r²SCAN run on orthorhombic LuNi₄Si (Cmmm, #65) finished: cell volume per atom = 12.9 Å^3/atom
HSE06 run on spessartine (Mn₃Al₂Si₃O₁₂) finished: cell volume per atom = 9.8 Å^3/atom; vs experiment: volume = 9.79 Å³/atom (261 K, diffraction)
r²SCAN run on monoclinic Ge₅As₄ (P2₁/m, #11) finished: cell volume per atom = 40.7 Å^3/atom
r2SCAN+rVV10 run on orthorhombic YRhO₃ (Pnma, #62) finished: cell volume per atom = 11.3 Å^3/atom
r²SCAN run on trigonal NiGa₃ (P3̄m1, #164) finished: cell volume per atom = 15.9 Å^3/atom
r2SCAN+rVV10 run on ferroelectric LiTaO₃ finished: cell volume per atom = 10.4 Å^3/atom; vs experiment: volume = 10.57 Å³/atom (293 K, diffraction)
r2SCAN+rVV10 run on tetragonal LaBiOS₂ finished: cell volume per atom = 22.7 Å^3/atom
r2SCAN+rVV10 run on monoclinic Ra₂₈In₂₄OSe₁₉ (Cm, #8) finished: cell volume per atom = 36.2 Å^3/atom
r2SCAN+rVV10 run on rhombohedral La₃AsTe₃ (R3c, #161) finished: cell volume per atom = 30.9 Å^3/atom
r²SCAN run on triclinic NaZnAl₁₃Te₂₀ (P1, #1) finished: cell volume per atom = 32.6 Å^3/atom
r²SCAN run on triclinic Ba₁₂Al₁₄O₃₃ (P1, #1) finished: cell volume per atom = 17.4 Å^3/atom
PBE0 run on GdY17Ga6O36 (Cm) finished: cell volume per atom = 13.2 Å^3/atom
r2SCAN+rVV10 run on rhombohedral TlRhS₂ (R3̄m, #166) finished: cell volume per atom = 19.9 Å^3/atom
r2SCAN+U run on trigonal Y₁₈MnMo₅O₃₆ (P3̄, #147) finished: cell volume per atom = 14.2 Å^3/atom
r²SCAN run on Mg2RuRh (I4/mmm) finished: cell volume per atom = 15.1 Å^3/atom
r²SCAN run on monoclinic KY₄Th₃As₆Te₂ (P2/m, #10) finished: cell volume per atom = 28.0 Å^3/atom